First-principles data

- Al5Ga7C3 (space group P1): PBEsol density of states within about 0.4 eV of the Fermi level 0.268 states/eV per atom
- hexagonal La<sub>2</sub>O<sub>3</sub> (space group No. 164), neutral O vacancy (V<sub>O</sub>) (4-fold site), calculated in a cell of 30 atoms: HSE06 calculated widest gap near the Fermi level 3.901 eV, calculated gap between filled and empty levels 1.145 eV; vs experiment: undoped La2O3 (hexagonal, P-3m1): band gap 5.8 eV
- Li6CoCl8 (space group I4/mmm), Zn substituting for Li, 1 in 12: PBEsol (remark: doubtful) substitution energy 1.99 eV
- PtSnMoSe<sub>6</sub> (space group No. 146), two-dimensional structure, 1 ML: PET-OMAD-S (machine-learned potential) (remark: doubtful: it includes the strain energy of another functional's geometry) formation energy -0.28 eV/atom
- Al<sub>2</sub>O<sub>3</sub> (space group No. 148), neutral O interstitial (O<sub>i</sub>), supercell size: 40 atoms, chemical potential limit: O-rich: PBEsol formation energy 3.12 eV
- BiVSe<sub>4</sub> (space group No. 10), two-dimensional structure, 1 ML: PBE+D3(BJ) (remark: doubtful: the cell's symmetry or starting geometry may have kept it from a lower structure) formation energy -0.24 eV/atom
- WTe<sub>2</sub>, Nb substitutional on W (Nb<sub>W</sub>) in a sheet, dopant: Nb, 8.33%: PBEsol work function 4.49 eV
- zinc-blende GaP (space group F-43m), (110) surface, 5.8 Å film: HSE06@PBE electron affinity 4.71 eV; vs experiment: electron affinity 3.74 eV ((110) face, photoemission ionisation energy less the band gap)
- Ag<sub>3</sub>AuIn<sub>4</sub>N<sub>4</sub>I<sub>4</sub> (space group No. 5): PET-MAD-S 1.6 (machine-learned potential) volume 24.2 Å³/atom
- graphite (C) (space group No. 194), neutral lattice vacancy (V<sub>C</sub>) (site 1 of 2), calculated in a cell of 48 atoms: SCC-DFTB+LJ (tight binding) (remark: doubtful: the moment doesn't fit the electron count, so bands are partly filled on this k-mesh) net spin moment of the cell 2.121 μB, largest spin moment on one atom 0.517 μB
- FeCo<sub>2</sub>B (space group No. 62), Mn substitutional on Fe (Mn<sub>Fe</sub>), dopant: Mn, 12.5%: PBEsol density of states within about 0.4 eV of the Fermi level 0.943 states/eV per atom, spin polarisation near the Fermi level -46.50 %, net spin moment of the cell 36.07 μB, largest spin moment on one atom 2.638 μB
- Au<sub>2</sub>O<sub>3</sub> (space group No. 43), neutral O vacancy (V<sub>O</sub>) (2-fold site), supercell size: 30 atoms, chemical potential limit: Au-rich: AM05 (remark: doubtful: it includes the strain energy of another functional's geometry) formation energy 0.69 eV
- γ-LiAlO<sub>2</sub>, (001) surface plane, 7.8 Å thick film: PBE calculated smallest direct gap 3.782 eV
- WSiC<sub>2</sub> (space group No. 156), In substitutional on W (In<sub>W</sub>) (site 2 of 2), dopant: In, 25%: r2SCAN density of states within about 0.4 eV of the Fermi level 0.275 states/eV per atom
- TaAl<sub>3</sub>, film with its surfaces parallel to the (100) planes, approx. thickness 8 Å, Ga instead of the outermost Al: PBEsol density of states within about 0.2 eV of the Fermi level 0.570 states/eV per atom
- ordered Mg<sub>0.5</sub>Zn<sub>0.5</sub>Se (space group No. 156), As substitutional on Se (As<sub>Se</sub>) (next to 1 Mg and 3 Zn), site fraction 1/18: r2SCAN lattice constant a 4.092 Å, lattice constant c 6.771 Å, mean distance from the doped site to its 4 nearest neighbours 2.492 Å, change in volume per atom 0.092 %
- TaWS<sub>4</sub> (space group No. 187), neutral W vacancy (V<sub>W</sub>), calculated in a cell of 24 atoms: r²SCAN+rVV10 density of states within about 0.4 eV of the Fermi level 0.607 states/eV per atom
- Sb<sub>2</sub>SSeI<sub>2</sub> (space group No. 31), Si substitutional on Sb (Si<sub>Sb</sub>) (5-fold site), site fraction 1/8: HSEsol (remark: doubtful) calculated widest gap near the Fermi level 0.881 eV
- AlN, (11-20) surface plane, 6.2 Å thick film: PBEsol ionization energy 5.91 eV; vs experiment: AlN (P63mc): ionisation energy 9.5 eV (air-exposed epitaxial film, unchanged after sputter and anneal, synchrotron ARUPS)
- rock-salt YP (space group Fm-3m), Zr substituting for Y, 6.25% Zr: PBEsol density of states within about 0.4 eV of the Fermi level 0.138 states/eV per atom
- HfO2 (space group P42/nmc), (100) surface, 10.8 Å film: LDA (remark: doubtful: it includes the strain energy of another functional's geometry) surface energy 1.47 J/m2
- NaNbO3 (space group R3m): MACE-MPA-0 (machine-learned potential) volume 13.1 Å³/atom; vs experiment: NaNbO3 (Pbcm): volume 11.89 Å³/atom (diffraction)
- MgAl<sub>2</sub>H<sub>8</sub> (space group No. 164), two-dimensional structure, 1 ML: r²SCAN+D3(BJ) calculated smallest direct gap 5.506 eV
- ZrSiC<sub>2</sub> (space group No. 160), (11-20) surface plane, 6.6 Å thick film: PBEsol (remark: doubtful: it includes the strain energy of another functional's geometry) surface energy 1.65 J/m2
- ordered MgGa<sub>0.5</sub>Al<sub>1.5</sub>O<sub>4</sub> (space group No. 166), neutral Ga-on-Mg antisite (Ga<sub>Mg</sub>), calculated in a cell of 28 atoms: PBEsol (remark: doubtful) net spin moment of the cell 0.152 μB, largest spin moment on one atom 0.019 μB
- InScO3 (space group C2/m), (001) surface, 13.1 Å film: AM05 electron affinity 3.63 eV
- Ag5Al (space group P2/m): PBE mean distance from Ag to its 12 nearest neighbours 2.917 Å
- CuPt-ordered InP<sub>0.5</sub>As<sub>0.5</sub>, Sn substitutional on In (Sn<sub>In</sub>) (next to 3 As and 1 P), site fraction 1/14: PET-OMat-S (machine-learned potential) substitution energy 0.38 eV
- Ga2AlSb3 (space group P3m1), (11-20) surface, 4.4 Å film: PBE ionization energy 4.92 eV
- KYF4 (space group R-3m), (11-20) surface, 4.0 Å film: HSE06@PBE ionization energy 9.62 eV
- GaSc<sub>3</sub>O<sub>6</sub> (space group No. 148), neutral Sc vacancy (V<sub>Sc</sub>) (site 1 of 2), 40-site supercell, all Δμ = 0 relative to the elemental phases: r²SCAN+D3(BJ)-ATM (remark: doubtful: it includes the strain energy of another functional's geometry) formation energy 15.21 eV
- GaAlBAs<sub>3</sub> (space group No. 156), In substitutional on Ga (In<sub>Ga</sub>), site fraction 1/9: r2SCAN lattice constant a 3.819 Å, lattice constant c 9.500 Å, mean distance from the doped site to its 4 nearest neighbours 2.540 Å, change in volume per atom 0.993 %